Task: estimate the PET-OMAD-S+D3(BJ) (machine-learned potential) result for WMoSe3Te in Pmn21.
Answer: volume 19.8 Å³ per atom

Q: What does PET-OMat-S (machine-learned potential) give for Pd3PtGeSi3 in Pm, #6?
A: The volume is 15.6 Å³ per atom.

Task: estimate the PBE result for In3NAsSb in P3m1, #156.
Answer: volume 26.8 Å³ per atom

Task: estimate the PBE result for ordered W0.5Mo0.5Si2 in P-1, #2.
Answer: volume 13.7 Å³ per atom

Task: estimate the Tersoff (force field) result for wurtzite ZnO in P63mc.
Answer: volume 11.8 Å³ per atom
Experiment gives it a volume of 11.90 Å³/atom (293 K, diffraction).

Q: What does PET-OMAD-S (machine-learned potential) give for Li2AgSn in F-43m, #216?
A: The volume is 17.0 Å³ per atom.
Experimentally, it has a volume of 17.58 Å³/atom (diffraction).

Q: What does MACE-MPA-0 (machine-learned potential) give for W2Pt3Au3 in P4mm?
A: The volume is 16.7 Å³ per atom.

Task: estimate the PBE result for Cr3CuC in Pm-3m, #221.
Answer: volume 11.1 Å³ per atom

Q: What does PBE+D3(BJ) give for GeSSe in P3m1, #156?
A: The volume is 20.7 Å³ per atom.

Q: What does PET-OMat-S (machine-learned potential) give for hexagonal TiB2?
A: The volume is 8.6 Å³ per atom.
In the lab, TiB2 (P6/mmm) shows a volume of 8.55 Å³/atom (diffraction).

Q: What does r2SCAN give for Al2ClF5 in I4/mmm, #139?
A: The volume is 13.3 Å³ per atom.

Task: estimate the r2SCAN result for FeSb2 in Pnnm, #58.
Answer: volume 19.8 Å³ per atom
Experimentally, it has a volume of 20.32 Å³/atom (diffraction).

Task: estimate the PBE result for β-Si3N4 in P6_3/m, #176.
Answer: volume 10.6 Å³ per atom
Measurements on it find a volume of 10.39 Å³/atom (150 K, diffraction).

Task: estimate the PET-OMat-S (machine-learned potential) result for Pt2GaSb in Pmn21.
Answer: volume 18.4 Å³ per atom

Q: What does PBE+D3(BJ) give for Re3MoTe8 in Pm, #6?
A: The volume is 24.3 Å³ per atom.

Q: What does PBE give for MgZnSSe in P3m1, #156?
A: The volume is 23.4 Å³ per atom.

Q: What does PET-OMat-S (machine-learned potential) give for Hf2Ta3CN4 in Cm, #8?
A: The volume is 11.3 Å³ per atom.

Q: What does rev-vdW-DF2 give for InAlSeTe in P3m1, #156?
A: The volume is 30.5 Å³ per atom.

Task: estimate the PBEsol result for ordered Ta0.5Nb0.5C in R-3m, #166.
Answer: volume 11.0 Å³ per atom

Q: What does SevenNet-0 (machine-learned potential) give for Si3GeO8 in Immm?
A: The volume is 8.4 Å³ per atom.

Q: What does SevenNet-0 (machine-learned potential) give for GaAlNAs in P3m1, #156?
A: The volume is 17.2 Å³ per atom.

Q: What does PBE+D3(BJ) give for HfSSe in P2_1/m, #11?
A: The volume is 23.0 Å³ per atom.

Q: What does PBE give for ordered Hf0.5Ti0.5O2 in P4/nbm, #125?
A: The volume is 10.5 Å³ per atom.

Task: estimate the PET-OMat-S (machine-learned potential) result for zinc-blende CdS in F-43m, #216.
Answer: volume 26.1 Å³ per atom
Measurements on it find a volume of 24.81 Å³/atom (diffraction).